DFT results

We ran HSE06 on SrGeSn2O6 (Imm2) and found that its atomic volume is 13 Å³/atom.
We ran r²SCAN+SOC on Rb2AcYTe2S2 (P2/m) and found that its atomic volume is 36 Å³/atom.
When half-Heusler BiPtEr ((001)-plane biaxial strain: +2%) is calculated with PBEsol, the atomic volume is 25 Å³/atom.
We ran PBEsol on ZnSiN2 (R-3m) (uniaxial [0001] strain of +1.6%) and found that its atomic volume is 9 Å³/atom.
When Cu2MgCa3 (P4/mmm) ((100)-plane biaxial strain: +0.5%) is calculated with r2SCAN, the atomic volume is 25 Å³/atom.
When SiTe2 (I-42d) (uniaxial [001] strain of -0.8%) is calculated with r2SCAN, the atomic volume is 35 Å³/atom.
When As4Se3 (R-3m) (under an applied pressure of 6 GPa) is calculated with MACE-MPA-0+D3(BJ) (machine-learned potential), the atomic volume is 20 Å³/atom.
When SnHf4O9 (C2) is calculated with r²SCAN+rVV10, the atomic volume is 16 Å³/atom.
When BiAgF4 (I41/amd) is calculated with PBEsol, the atomic volume is 15 Å³/atom.
When MoHf2N (Immm) is calculated with N12, the atomic volume is 16 Å³/atom.
When PbS (Fm-3m) is measured, the volume is 26.15 Å³/atom (diffraction). We ran HSE06 on PbS (F-43m) and found that its atomic volume is 36 Å³/atom.
We ran PBEsol on Al2ZnNiIr2Ta3 (Amm2) and found that its atomic volume is 15 Å³/atom.
We ran LAK on Cd2SeO (P-4m2) and found that its atomic volume is 23 Å³/atom.
When PdSrTe (F-43m) is calculated with r2SCAN, the atomic volume is 27 Å³/atom.
We ran HSE06 on Ir3CoSb4Te4 (R3) and found that its atomic volume is 21 Å³/atom.
When GaB4As2P2Sb (P1) is calculated with LDA, the atomic volume is 15 Å³/atom.